Formula & Space group & Case & Method & Remark & Result & expt. \\
\hline
ordered W$_{0.75}$Mo$_{0.25}$Si$_2$ & P2/m & biaxial ε$_∥$ = -3%, (010) plane & PET-MAD-S 1.6 (machine-learned potential) & - & atomic volume 12.6 Å3/atom & - \\
Tl$_2$CdGeTe$_4$ & I$\bar{4}$2m & -2% [001] uniaxial strain & DFT-PBEsol & - & mean strain normal to the load axis 0.651 % & - \\
LiInO2 & R-3m & -0.75% uniaxial strain along [0001] & LAK & - & atomic volume 11.1 Å3/atom & - \\
Cd2STe & P3m1 & +0.5% uniaxial strain along [11-20] & Stillinger-Weber (force field) & - & atomic volume 29.2 Å3/atom & - \\
cubic perovskite SrNbO$_3$ & - & - & DFT-PBEsol & - & unit-cell edge length a 4.018 angstrom; calculated density 5.850 g/cm3; mean distance to the closest neighbouring atom 2.175 angstrom; shortest Sr–neighbor distance in the first coordination shell 2.841 angstrom; first-shell Sr bond distance (max.) 2.841 angstrom & a = 4.023 Å (cubic perovskite) \\
Sc2V2PtCu & P4/mmm & at 8 GPa & WC & - & DOS within ~0.2 eV of E$_F$ 0.884 states/eV per atom & - \\
Hf3MoN4 & Cmmm & - & DFT-PBEsol & - & E$_f$ -1.51 eV per atom & - \\
CdSnO3 & C2/m & -3% biaxial strain in the (010) plane, other dimensions held & DFT-PBE & - & theoretical minimum direct band gap 0.545 eV & unstrained CdSnO3 (Pnma): band gap = 3.0 eV (powder) \\
Li$_2$NiIn & F$\bar{4}$3m & - & DFT-r2SCAN & without LO-TO splitting & maximum zone-center phonon frequency (no LO-TO splitting) 408 cm⁻¹ & - \\
RhCu3Al8 & C2 & - & MACE-MPA-0 (machine-learned potential) & - & atomic volume 15.1 Å3/atom & - \\
CuGaSSe & Pmm2 & using the CuInSSe cell parameters & DFT-r2SCAN & - & mean distance to the closest neighbouring atom 2.418 angstrom; average of the 4 shortest interatomic distances from the Ga site 2.467 angstrom & - \\
MgTaNbO$_6$ & P$\bar{4}$2$_1$m & - & LAK & - & electron band mass 2.04 mₑ & - \\
Fe$_3$CoNi$_2$ & C2/m & -1% [001] uniaxial strain & PET-OMat-S (machine-learned potential) & - & elastic strain energy 0.676 meV/atom; axial stress under uniaxial loading (tensile positive) -2.032 GPa & - \\
Mg$_3$CuO$_4$ & P2/m & - & DFT (LDA) & - & DOS within ~0.4 eV of E$_F$ 0.249 states/eV per atom; highest spin magnetic moment among all atomic sites 0.000 μ_B & - \\
ThPt$_2$ & Fd$\bar{3}$m & using the ThIr$_2$ cell parameters & DFT-HSE06 & - & theoretical E$_{gap}$ 0.00 eV & unstrained ThPt2 (I4/mmm): band gap = 0 eV (metallic, no gap) \\
FeCoB & Ima2 & biaxial ε$_∥$ = -2%, (001) plane & DFT-PBE & - & atomic volume 8.7 Å3/atom & - \\
CuO & P42/mmc & -0.75% uniaxial strain along [001] & DFT-PBE & - & theoretical E$_{gap}$ 0.00 eV & - \\
ZnSiN2 & R3m & - & DFT-PBE & doubtful: it includes the strain energy of another functional's geometry & E$_f$ -0.46 eV per atom & - \\
Mo2F5 & C2/c & - & DFT-HSE06 & not the ground state & magnetic moment per atom 1.00 Bohr magnetons per atom & - \\
PdAu & Pm$\bar{3}$m & - & DFT-r2SCAN & - & atomic volume 16.3 Å3/atom & - \\
SrAuMnAs$_2$ & I$\bar{4}$m2 & - & DFT-PBEsol & - & unit-cell edge length a 4.149 angstrom; lattice parameter c 12.16 angstrom; calculated density 7.767 g/cm3; mean distance to the closest neighbouring atom 2.724 angstrom & - \\
Pb$_4$MgSnTe$_6$ & P$\bar{3}$m1 & - & DFT-PBE & - & theoretical E$_{gap}$ 0.63 eV & - \\
NbSiC$_2$ & P$\bar{4}$m2 & - & DFT-PBEsol & - & E$_f$ 0.25 eV per atom & - \\
ordered Cs$_{0.5}$K$_{0.5}$F & P4/mmm & - & r2SCAN+D3(BJ) & - & E$_f$ -2.87 eV per atom & - \\
thortveitite (Sc$_2$Si$_2$O$_7$) & C2/m & biaxial ε$_∥$ = +2%, (001) plane & DFT-PBE & - & unit-cell edge length a 6.691 angstrom; cell length b 8.759 angstrom; lattice parameter c 4.657 angstrom; calculated density 3.230 g/cm3; mean distance to the closest neighbouring atom 1.731 angstrom; shortest Sc–neighbor distance in the first coordination shell 2.121 angstrom & Sc2Si2O7 (C2/m): a = 6.503, b = 8.498, c = 4.682 Å (structure refinement, on the paper's own axes); unstrained Sc2Si2O7 (thortveitite, C2/m): density = 3.3 g/cm³ \\
ordered Sn$_{1.5}$Ge$_{1.5}$N$_4$ & R$\bar{3}$m & - & DFT-HSE06 & - & theoretical E$_{gap}$ 1.40 eV & - \\
CoCuSnBi & P3m1 & - & PET-OMat-S (machine-learned potential) & - & bulk modulus B 80 GPa & - \\
Pt$_5$Al$_3$ & Pbam & - & r2SCAN+rVV10 & - & DOS within ~0.4 eV of E$_F$ 0.260 states/eV per atom & - \\
Ba$_4$Bi$_3$ & I$\bar{4}$3d & biaxial ε$_∥$ = -0.75%, (111) plane & CHGNet 0.3.0 (machine-learned potential) & - & atomic volume 44.9 Å3/atom & unstrained Ba4Bi3 (I-43d): volume = 41.94 Å³/atom (diffraction) \\
trigonal Zn4SSeTe2 & P3m1 & - & PET-OMat-S (machine-learned potential) & - & atomic volume 25.7 Å3/atom & - \\
LaPb$_2$TaO$_6$ & C2/m & biaxial ε$_∥$ = -1.5%, (001) plane & DFT-PBEsol & - & first-shell O bond distance (max.) 2.011 angstrom; ε$_⊥$ (normal to the (001) plane) 2.168 % & - \\
Ti$_4$PtSi$_3$ & Pm & -1.5% [001] uniaxial strain & SevenNet-l3i5 (machine-learned potential) & - & elastic strain energy 0.838 meV/atom; axial stress under uniaxial loading (tensile positive) -1.130 GPa & - \\